DFT results

In experiments on PbHfO3 (Pbam), the volume is 13.97 Å³/atom (diffraction). DFT-LDA predicts that PbHfO3 (space group P4mm) has a volume of 13.8 Å³/atom.

GGA-PBEsol predicts that YScN2 (space group P4/mmm) has a volume of 12.8 Å³/atom.